First-principles data

## Ge2SnTiO6 (Pmm2)
revPBE results
remark: doubtful: it includes the strain energy of another functional's geometry
energy of formation: -1.5 eV per atom

## tetragonal Mn₂FeZnC (P4/mmm), -0.8% uniaxial strain along [001]
GGA-PBE results
net moment: 1.2 μB per atom

## trigonal HfZrVN₃ (P3m1)
PET-OMat-S (machine-learned potential) results
energy of formation: -1.5 eV per atom

## trigonal Ge₂SbGaTe₅ (P3m1), +1% biaxial strain in the (0001) plane
rev-vdW-DF2 results
strain normal to the (0001) plane: -1.143 %

## Ta3Co8Al (C2/m)
GGA-PBEsol results
density of states within about 0.4 eV of the Fermi level: 0.636 states/eV per atom

## cubic HfPdAl (F-43m), on the lattice of HfAuAl
GGA-PBEsol results
lowest optical phonon at the zone centre (negative if imaginary): 158.3 cm⁻¹

## orthorhombic WVN₂ (Pmm2)
SCAN results
volume: 9 Å³ per atom

## InGaAsSb (Pmm2), -1.6% biaxial strain in the (100) plane
PET-OMat-S (machine-learned potential) results
volume: 29 Å³ per atom

## monoclinic CaSn₂CdO₄ (Pm), at 1.5 GPa
HSE06@PBE results
calculated band gap: 1.4 eV

## monoclinic In₄P₂AsSb (Cm)
GFN1-xTB (tight binding) results
remark: without LO-TO splitting
top optical phonon: 328 cm⁻¹

## monoclinic BaSrBi₄O₁₂ (P2/m)
MACE-MPA-0+D3(BJ) (machine-learned potential) results
shear modulus (Hill average): 27.46 GPa
Young's modulus (Hill average): 72.12 GPa
Poisson's ratio (Hill average): 0.313
longitudinal speed of sound in a polycrystal: 3.873 km/s
transverse speed of sound in a polycrystal: 2.020 km/s
elastic Debye temperature: 260.8 K

## orthorhombic CoNi₃Si₈ (Pmmm), +2.4% uniaxial strain along [001]
GGA-PBEsol results
remark: doubtful: the k-mesh, or the interpolation on it, may be too coarse
density of states within about 0.4 eV of the Fermi level: 0.201 states/eV per atom

## HfTiO4 (Pc)
GGA-PBE results
volume: 11 Å³ per atom

## orthorhombic NiAsTe (Immm)
GGA-PBEsol results
lattice constant a: 3.615 Å
lattice constant b: 5.644 Å
lattice constant c: 10.64 Å
density: 7.989 g/cm³
mean distance to the nearest neighbour: 2.564 Å

## tetragonal KScO₂ (I4₁/amd)
GGA-PBEsol results
remark: doubtful
hole mass (harmonic mean over directions): 2.089 m_e

## cubic CsKTe (F-43m)
r²SCAN+D4 results
remark: without LO-TO splitting
top optical phonon: 86 cm⁻¹

## cubic ZnHfF₆ (Fm-3m)
r2SCAN meta-GGA results
mean electron mass: 0.60 electron masses

## CdI2, sheet, +0.75% biaxial strain in its plane
GGA-PBEsol results
ionization potential: 6.3 eV

## trigonal W₃ReFe₈ (P3m1)
GGA-PBE results
remark: doubtful
net moment: 0.5 μB per atom

## orthorhombic Y₂Re₄SiGeC₂ (Amm2), -1.2% biaxial strain in the (001) plane
GGA-PBEsol results
volume: 15 Å³ per atom

## tetragonal Pb₂SnTiO₆ (I4mm)
r2SCAN meta-GGA results
volume: 13 Å³ per atom

## tetragonal HfZrSiGeO₈ (I-4m2), +3.6% biaxial strain in the (001) plane
r2SCAN meta-GGA results
mean electron mass: 2.75 electron masses

## orthorhombic Ta₂O₅ (Pmmn), +0.5% biaxial strain in the (001) plane
GGA-PBEsol results
calculated smallest direct gap: 2.746 eV
expt.: unstrained Ta2O5 (Amm2): band gap = 4.0 eV (powder, diffuse reflectance)

## orthorhombic HfTiSi₄ (Amm2), +2.4% uniaxial strain along [100]
GGA-PBEsol results
longest distance from Si to its first shell of neighbours: 2.773 Å
mean transverse strain: -0.632 %